zircon-type GdVO4, -2.4% strain applied along the [001] axis
functional: r2SCAN meta-GGA
volume: 14 Å³/atom
experiment: unstrained GdVO4 (I41/amd): volume 13.63 Å³/atom (diffraction)

Ba2RuHgN in P4/mmm, #123
functional: GAM
volume: 28 Å³/atom

AgTlO2 in R-3m, #166
functional: DFT-LDA
volume: 16 Å³/atom

TaNbAsN in Cm, #8
functional: GGA-PBEsol
volume: 14 Å³/atom

PbBeSSe in Cm, #8
functional: GGA-PBEsol
volume: 24 Å³/atom

PdPtAgZn in I4/mmm
functional: r2SCAN+SOC
volume: 15 Å³/atom

Sn5STe4 in Imm2, #44
functional: N12
volume: 31 Å³/atom

Ti8Ge in I4/mmm, -1% uniaxial strain along [110]
functional: GFN1-xTB (tight binding)
volume: 17 Å³/atom